Formula & Space group & System & Method & Remark & Result & measured \\
\hline
NbW2MoC4 & Cmm2 & - & DFT (LDA) & - & volume 10.4 Å³/atom & - \\
tetragonal intermetallic V$_2$MnFe & P4/mmm, no. 123 & - & DFT-r2SCAN & doubtful & magnetic moment 0.19 μB/atom & - \\
orthorhombic Ti$_2$Hf$_3$Nb$_2$C$_7$ (titanium hafnium niobium carbide) & Imm2, no. 44 & under 5 GPa & DFT-PBEsol & - & lattice constant a 3.148 Å; lattice constant b 4.456 Å; lattice constant c 21.99 Å; density 9.702 g/cm³; mean distance to the nearest neighbour 2.199 Å; shortest distance from Ti to its first shell of neighbours 2.150 Å & - \\
monoclinic ordered Sc$_{0.75}$Al$_{0.25}$N & C2/m, no. 12 & under biaxial strain of -0.8% in the (001) plane & PET-OMat-S (machine-learned potential) & - & volume 10.7 Å³/atom & - \\
orthorhombic In$_3$Na$_5$O$_4$ (indium sodium oxide) & Pmm2, no. 25 & +1% strain applied along the [010] axis & DFT-PBE & - & volume 18.8 Å³/atom & - \\
inverse perovskite PbBa$_3$O & - & - & DFT-r2SCAN & - & shear modulus (Hill average) 27.13 GPa; Young's modulus (Hill average) 66.07 GPa; elastic constant C11 72.32 GPa; elastic constant C12 22.35 GPa; elastic constant C44 28.66 GPa; Poisson's ratio (Hill average) 0.218 & - \\
tetragonal LaOCl & - & under biaxial strain of -3% in the (001) plane & DFT-PBE & without LO-TO splitting & highest zone-center phonon 475 cm-1 & - \\
trigonal SnSSe & P3m1, no. 156 & under biaxial strain of -1.6% in the (0001) plane & SevenNet-0+D3(BJ) (machine-learned potential) & - & energy relative to the unstrained cell 4.362 meV/atom; mean in-plane stress, positive in tension -1.893 GPa & - \\
rhombohedral SiC & R$\bar{3}$m, no. 166 & +1.6% [11$\bar{2}$0] uniaxial strain, lateral dimensions fixed & HSE06@PBE & - & calculated band gap 1.27 eV & unstrained SiC (4H, P63mc): band gap 3.26 eV (below 5 K) \\
orthorhombic CuSbS$_2$ & Pnma, no. 62 & - & PBE+D3(BJ) & - & calculated band gap 0.70 eV & band gap 1.5 eV \\
CrTiTaN3 & P3m1 & - & PET-OMat-S (machine-learned potential) & - & bulk modulus 255 GPa & - \\
In2Ga2Se3Te & P3m1 & - & PET-MAD-S 1.6+D3(BJ) (machine-learned potential) & - & elastic constant C44 9.14 GPa; Poisson's ratio (Hill average) 0.262 & - \\
orthorhombic ordered NiGe$_{0.5}$Si$_{0.5}$ & Pmc2$_1$, no. 26 & +1% strain applied along the [001] axis & DFT-PBE & - & density of states within about 0.2 eV of the Fermi level 0.306 states/eV per atom; uniaxial stress, positive in tension 1.728 GPa & - \\
Ti2Pt2GeSi & P-4m2 & +1.5% biaxial strain in the (001) plane, other dimensions held & DFT-PBEsol & doubtful & mean electronic relative permittivity 19.04; long-wavelength refractive index (mean over directions) 4.363 & - \\
monoclinic Sn$_4$GeSi$_7$ & Cm, no. 8 & -1% strain applied along the [010] axis & r2SCAN+rVV10 & - & density of states within about 0.4 eV of the Fermi level 0.123 states/eV per atom & - \\
tetragonal Mg$_2$SO & P4/mmm, no. 123 & under biaxial strain of +1% in the (001) plane & DFT-PBEsol & - & volume 14.0 Å³/atom & - \\
RuAu4 & R-3m & - & SevenNet-0 (machine-learned potential) & - & bulk modulus 125 GPa & - \\
rhombohedral TlYS$_2$ (thallium yttrium sulfide) & R$\bar{3}$m, no. 166 & - & MACE-MPA-0 (machine-learned potential) & - & volume 26.6 Å³/atom & - \\
trigonal Ta$_3$W$_3$Al$_2$C$_4$ (tantalum tungsten aluminum carbide) & P$\bar{3}$m1, no. 164 & - & LAK & - & calculated band gap 0.00 eV & - \\
tetragonal BaSrPb$_2$O$_6$ (barium strontium lead oxide) & P4/mmm, no. 123 & - & SevenNet-0 (machine-learned potential) & - & lowest optical phonon at the zone centre (negative if imaginary) -97.28 cm⁻¹ & - \\
beta-Si$_3$N$_4$ & - & - & revPBE+D3(BJ) & doubtful: it includes the strain energy of another functional's geometry & formation energy -1.17 eV/atom & formation enthalpy -828 kJ/mol (powder, 298.15 K, fluorine combustion calorimetry) \\
hexagonal VK$_2$Ge$_3$O$_9$ & P6$_3$/m, no. 176 & - & PBE+U & - & lattice constant a 7.004 Å; lattice constant c 10.43 Å & - \\
monoclinic ordered Ge$_{0.25}$Si$_{0.75}$O$_2$ & C2/m, no. 12 & under biaxial strain of +2% in the (100) plane & DFT-PBEsol & - & lowest optical phonon at the zone centre (negative if imaginary) 218.7 cm⁻¹; mean electronic relative permittivity 3.750; long-wavelength refractive index (mean over directions) 1.936 & - \\
LuTaO4 & P2/c & - & HSE06@PBE & - & calculated band gap 6.29 eV & - \\